Rb2CdSiO4 (C2221): calculated and measured properties

### Volume
| source | value | notes |
|---|---|---|
| experiment | 16.46 Å³/atom | diffraction |
| r2SCAN | 16.41 Å³/atom | calculated |